Computed values

Bi1 Ca3 Mn4 O12 in Pm | r2SCAN meta-GGA | largest site-resolved magnetic moment: 2.74 μB | μ0M: 0.71 T | absolute spin polarisation at the Fermi level: 100 % | FM stabilisation energy against the most favourable competing order: 5 meV per magnetic atom
POBr3 in Pnma, (111) surface | r2SCAN+rVV10 | E_surf: 0.1 J/m^2
Al2 C1 N2 Ti5 in R-3m | rev-vdW-DF2 | formation energy: -1.2 eV atom⁻¹
Ca1 O1 | Boltzmann equation in r2SCAN | relative coherence contribution to the lattice thermal conductivity at 300 K (BTE, r2SCAN): 0.53 % | κL,max/κL,min at 300 K (r2SCAN, BTE): 1.00 | minimum over directions of the lattice thermal conductivity κl at 300 K from r2SCAN Boltzmann transport: 28.25 W m⁻¹ K⁻¹ | average frequency-normalised phonon broadening at 300 K at the r2SCAN level: 1.5 % | r²SCAN-calculated mean κph at 300 K: 28.25 W m⁻¹ K⁻¹ [expt.: thermal conductivity 30 W/(m K) (300 K)]
As4 Be1 Cd1 Ge2 in I-42m | HSE06 hybrid DFT | a-axis lattice thermal conductivity at 300 K (BTE, HSE06): 19.20 W m⁻¹ K⁻¹ | phononic thermal conductivity κph parallel to the crystallographic b axis at 300 K from the BTE at the HSE06 level: 19.20 W m⁻¹ K⁻¹ | c-axis lattice thermal conductivity at 300 K from the Boltzmann transport equation with HSE06: 13.62 W m⁻¹ K⁻¹ | phonon mean free path at 50% cumulative lattice thermal conductivity at 300 K (BTE, HSE06): 252.5 nm | orientation-averaged phonon thermal conductivity at 300 K excluding phonon-isotope scattering (BTE with the HSE06 hybrid functional): 18.02 W m⁻¹ K⁻¹ | 4-phonon scattering normalised by total scattering for heat-transporting modes at 300 K (phonon Boltzmann equation, HSE06 hybrid DFT): 10.0 %
S1 Sn2 in Cmcm, (010) slab | r2SCAN+rVV10 | work function φ: 5.7 eV
Fe1 O6 Sr2 U1 in P21/c | r2SCAN+U | volume: 14 A^3/atom
P1 Sb1 Sn1 Zn1 in Cc | HSE06 hybrid DFT | calculated smallest direct gap: 0.86 eV
Mn1 Na6 Ni3 O12 Sb2 in P2 | r2SCAN+U | frequency of the lowest Γ-point optical mode: 110 1/cm
Ba1 Li4 Pb8 in I4/mmm | r2SCAN, with independent particles | thin-film extinction coefficient (k) at λ = 365 nm: 3.28 | refractive index n of the film at 365 nm: 1.36
Hf3 Mo1 Zn2 in P-3m1 | r2SCAN meta-GGA | volume: 18 A^3/atom
NaLiTe in Pnma | a fit to the RPA's screening (on r2SCAN's bands) | screening wave vector: 1.09 Å⁻¹
Mg2ZnN2 in I4/mmm | HSE06 hybrid DFT | calculated electronic band gap: 1.4 eV
Ag2 Be1 Si1 Te4 in I-4, (110) slab | r2SCAN meta-GGA | E_surf: 0.4 J/m^2
Cs1 O3 V1 in Pbcm | HSE06 hybrid DFT | calculated electronic band gap: 4.7 eV [expt.: optical gap 3.4 eV (absorption edge, approximate)]
In2 Li7 in P-3m1 | phonons alone in r2SCAN, at 300 K | electron MFP at 300 K from r²SCAN: 5.8 nm